First-principles data

PBE+D3(BJ) predicts that an atomically thin sheet of InGaSe₂ (remark: doubtful) has an E_vac − E_CBM of 4.3 eV.
PBE gives AlGaB₂P₄ (P4̄2m) a cell volume per atom of 16 Å3/atom.
PET-MAD-S 1.6 (machine-learned potential) predicts that neutral antisite silicon on the tungsten sublattice (site 2 of 3) in WSiC₂ (P3m1) (48-atom supercell, referenced to the pure elements) has a formation enthalpy of -0.7 eV.
r2SCAN gives the (100) surface of InAl2Sb3 (Imm2) (8.9 Å film) an ionization potential (IP) of 5.0 eV.
PBE predicts that Ti₂NbN₃ (Immm) has a cell volume per atom of 10 Å3/atom.
r2SCAN predicts that the (001) surface of alpha-cristobalite SiO2 (P41212) (8.8 Å film) (remark: doubtful: it includes the strain energy of another functional's geometry) has a surface energy σ of 2.2 J m-2. Experimentally, SiO2 (amorphous) has a mean surface energy of 0.26 J/m² (296 K, total surface energy (enthalpy), heat of solution).
PET-OMat-S (machine-learned potential) gives neutral interstitial silicon in Sn₂GeSi₅ (Cm) (32-atom supercell, referenced to the pure elements) a formation enthalpy of 2.6 eV.
PET-OMAD-S (machine-learned potential) predicts that a neutral Ge-on-Si antisite (next to 4 C) in Ge2SiC (P3m1) (32-atom cell, from the pure elements) has a formation enthalpy of 0.6 eV.
LDA gives a neutral vacant nitrogen site (next to 3 Si and 1 Zn) in ZnSiN₂ (P3m1) (36-atom supercell) a mean radial shift ⟨Δr⟩ of the defect's first neighbours (negative if inward) of -0.052 Å and a maximum change in position of a host atom of 0.165 Å.
SevenNet-l3i5 (machine-learned potential) predicts that In₃AlO₆ (R3) has a cell volume per atom of 12 Å3/atom.
CHGNet 0.3.0+D3(BJ) (machine-learned potential) predicts that ferruccite (NaBF₄) has a cell volume per atom of 12 Å3/atom. As measured, NaBF4 (Cmcm) has a volume of 12.11 Å³/atom (diffraction).
revPBE predicts that In₃Sn (I4/mmm) (remark: doubtful: the cell and its end members may not have kept one structure) has a mixing enthalpy (reference states: In and Sn, both in space group I4/mmm) of 4.382 meV atom⁻¹.
WC gives an atomically thin sheet of 1T'-MoTe₂ (thickness of 2 layers) a work function φ of 4.5 eV. As measured, MoTe2 (1T' (monoclinic), P21/m) has a work function of 4.5 eV (film, UPS).
RPBE predicts that hexagonal MoP has a density of states N(E) averaged over approximately EF ± 0.2 eV of 0.401 states/eV per atom and a mean Fermi speed of 6.079 10⁵ m/s.
PBEsol gives CoPdSi (P6̄2m) a density of states N(E) averaged over approximately EF ± 0.4 eV of 0.804 states/eV per atom, a spin polarization around the Fermi energy of -32.36 % and a max. atomic spin moment ms of 0.464 μB.
PBE gives a neutral S interstitial in NbSnS4 (P2/m) (24-atom cell) a density of states N(E) averaged over approximately EF ± 0.4 eV of 0.299 states/eV per atom.